Computed values

Task: estimate the r2SCAN meta-GGA result for B1 lanthanum nitride.
Answer: volume 18.7 Å³ per atom
When LaN (Fm-3m) is measured, the volume is 18.50 Å³/atom (diffraction).

Q: What does r2SCAN meta-GGA give for Pr<sub>2</sub>NF<sub>3</sub> in C2/m, no. 12?
A: The m<sub>h</sub>* (∥ b) is 0.76 m0 and the effective mass of holes in the c direction is 14 m0.